formula & space group & system & experiment & theory & remark & result \\
\hline
geversite (PtSb$_{2}$) & - & - & - & r²SCAN & - & electronic density of states near the Fermi level (within about 0.4 eV) 0.135 states/eV per atom \\
(11$\bar{2}$0)-oriented GaBNP surface & R3m, rhombohedral & 6.4 Å film & - & PBE+D4 & doubtful: it includes the strain energy of another functional's geometry & surface formation energy 1.63 J m⁻² \\
Cs6ZnSnS6 & Cm & Cl substituting for S (site 2 of 4), 1 in 12 & - & GGA-PBE & - & computed largest E$_{g}$ near the Fermi energy 0.808 eV; computed electronic gap between occupied and empty levels 0.409 eV \\
As$_{2}$Se$_{3}$ & C2/m, monoclinic & 2D slab, 1 layer & - & PW91 & - & electron affinity 4.39 eV \\
sinoite (Si$_{2}$N$_{2}$O) & - & Se atom occupying a N lattice site (Se$_{N}$), 1 in 12 & - & GGA-PBEsol & doubtful: it includes the strain energy of another functional's geometry & substitutional energy 5.83 eV \\
GeO$_{2}$ & I4$_{1}$/amd, tetragonal & - & GeO2 (α): density = 6.239 g/cm³ & GGA-PBEsol & - & unit-cell parameter a 3.727 Å; length of lattice vector c 9.093 Å; ρ$_{calc}$ 5.502 g cm⁻³; mean nearest-neighbour distance 1.877 Å; closest atom–atom distance 1.877 Å \\
In$_{3}$GaSb$_{4}$ & P$\bar{4}$3m, cubic & - & - & revPBE & doubtful: it includes the strain energy of another functional's geometry & ΔH$_{mix}$ relative to InSb (F$\bar{4}$3m) and GaSb (F$\bar{4}$3m) 9.86 meV/atom \\
zinc-blende AlP & F$\bar{4}$3m, cubic & - & - & GGA-PBEsol & - & modulus of rigidity (Hill average) 45.50 GPa; Hill-averaged Young's modulus 116.2 GPa; elastic constant C$_{11}$ 127.8 GPa; elastic constant C$_{12}$ 66.32 GPa; elastic constant C$_{44}$ 59.17 GPa; Hill-averaged Poisson ratio 0.277 \\
Na$_{2}$Sn$_{5}$Bi & I4/mmm, tetragonal & - & - & MACE-MPA-0 (machine-learned potential) & - & modulus of rigidity (Hill average) 12.80 GPa; Hill-averaged Young's modulus 34.59 GPa; highest zone-center phonon frequency of the computed cell 152.8 cm^-1; Hill-averaged Poisson ratio 0.351; longitudinal sound velocity v$_{l}$ (polycrystalline) 2.936 km/s; S-wave velocity of the polycrystalline material 1.406 km/s \\
Al4 S2 Se1 Te1 & P3m1, trigonal & Zn substitutional on Al (ZnAl) (site 3 of 4), 1 out of 16 & - & HSE06 & doubtful & total magnetic moment per cell 0.000 Bohr magnetons; maximum site-projected spin moment 0.000 Bohr magnetons \\
HfSSe & P3m1, trigonal & As atom occupying a Se lattice site (As$_{Se}$) (site 4 of 5), 6.67% As & - & PBE+D3(BJ) & - & unit-cell parameter a 3.654 Å; length of lattice vector c 29.34 Å; average distance from the dopant site to its 3 nearest neighbors 2.674 Å; change in cell volume per atom -1.084 % \\
ZnS & Cm, monoclinic & neutral vacancy on the S sublattice (V$_{S}$) (site 3 of 5), 30-atom cell & - & GGA-PBEsol & - & average outward breathing displacement of the defect's nearest neighbours -0.265 Å; largest displacement magnitude among host-lattice atoms 0.530 Å \\
wurtzite InP & P6$_{3}$mc, hexagonal & Pb atom occupying an In lattice site (Pb$_{In}$), 1 in 18 & - & r²SCAN & doubtful & substitutional energy 1.63 eV \\
Pb$_{5}$S$_{2}$Se$_{3}$ & I4/mmm, tetragonal & - & - & MACE-MPA-0 (machine-learned potential) & without LO-TO splitting & highest optical phonon frequency at Γ 221 cm^-1 \\
alpha-Rh$_{2}$O$_{3}$ & - & neutral O self-interstitial (O$_{i}$), 40-atom cell, Rh-rich & - & r2SCAN+rVV10 & doubtful: it includes the strain energy of another functional's geometry & ΔE$_{f}$ 4.07 eV \\
Mg2H2O3 & P-3m1 & - & - & HSE06@PBE & - & computed energy gap 6.00 eV \\
(11$\bar{2}$0)-oriented WC-type NbN surface & - & 7.4 Å film & NbN (phase not stated): work function = 3.92 eV & revPBE & - & electron work function 3.51 eV \\
Mg3Sn & P63/mmc & (0001) surface, 10.4 Å film & - & PET-OMat-S (machine-learned potential) & - & surface formation energy 0.49 J m⁻² \\
TiSn2S6 & - & sheet & - & GGA-PBE & - & E$_{vac}$ − E$_{VBM}$ 6.46 eV \\
rock-salt ScS & - & - & volume = 17.23 Å³/atom (diffraction) & r²SCAN & - & mean atomic volume 17.8 Å³/atom \\
Mo$_{6}$SbS$_{8}$ & R$\bar{3}$, rhombohedral & neutral vacancy on the S sublattice (V$_{S}$) (next to 4 Mo), 30-atom cell & - & r²SCAN & - & electronic density of states near the Fermi level (within about 0.4 eV) 0.422 states/eV per atom \\
orthorhombic Sb$_{2}$Se$_{3}$ & Pnma, orthorhombic & 2D slab, 2 layers & Sb2Se3 (Pnma): electron affinity = 4.15 eV & PBE0@PBE & - & electron affinity 3.81 eV \\
Hf3TiC2N2 & P4mm & Cl substituting for N (next to 2 Hf and 4 Ti), 1 in 8 & - & SevenNet-0 (machine-learned potential) & - & substitutional energy 2.20 eV \\
zinc-blende SiGe & - & - & Si0.5Ge0.5 (alloy, amorphous): optical gap = 1.45 eV (film, hydrogenated a-Si,Ge:H, about 50 at.% Ge, glow discharge, Tauc plot) & GGA-PBEsol & - & computed energy gap 0.46 eV \\